- ZrTiVO₆ (space group Pmn2₁): r2SCAN+U (remark: the magnetic order is undecided) largest atomic moment 0.78 μB, magnetisation 0.12 T, lead of parallel spins over the best other order 0.0 meV per magnetic atom
- CaNb18O45 (space group C2/m): r2SCAN bulk modulus 170 GPa
- Ti2CrCoAs2 (space group P21/m), (100) surface: r2SCAN+rVV10 work function 3.33 eV
- V₄Si (space group R-3): r2SCAN density 5.98 g/cm³, energy above competing phases 0 meV/atom, cohesive energy 5.09 eV/atom, states at Fermi level 1.27 per eV per atom
- Mg6As (space group Pmmn): PET-MAD, harmonic, on a structure that the potential relaxed and DFT didn't lowest optical phonon at Γ (negative if imaginary) by a learned potential 12 cm⁻¹, highest phonon at Γ without the LO shift by a learned potential 358 cm⁻¹, lowest phonon among the waves that double the cell (negative if imaginary) by a learned potential 6 cm⁻¹, most imaginary phonon (negative, or 0 if there is none) by a learned potential 0 cm⁻¹, top of the phonon spectrum by a learned potential 373 cm⁻¹, mean phonon frequency by a learned potential 184 cm⁻¹
- IrCu₂Ag (space group P-3m1), spin-unpolarized: r2SCAN energy of formation 0.07 eV/atom
- Mg₂InC (space group P2₁/m): r2SCAN net moment 0.00 μB/atom
- Na₂ZnSn (space group P6₃/mmc): r2SCAN+rVV10 volume 24.5 Å³/atom
- FeO (iron(II) oxide) (space group I4/mmm): r2SCAN+U volume 10.4 Å³/atom; vs measured: FeO (R-3m): volume 10.05 Å³/atom (10 K, diffraction)
- Ba₂Bi (space group I4/mmm), (101) surface: r2SCAN+rVV10 work function 2.27 eV
- CdSb₄Te₄ (space group P-3m1): r2SCAN+D4 energy of formation -0.16 eV/atom
- Cu2TiO3(SeO3) (space group C2/m): r2SCAN+rVV10 energy of formation -1.55 eV/atom
- Au2MoO4 (space group P42/mcm): r2SCAN net moment 0.00 μB/atom
- Fe₂O(O₂)₂ (space group I422): r2SCAN+U weak magnetisation μ0M 6.2 mT
- FeZrO4 (space group I4/mcm): r2SCAN+U energy of formation -2.48 eV/atom
- Cu6InP3 (space group P3m1): r2SCAN+rVV10 net moment 0.00 μB/atom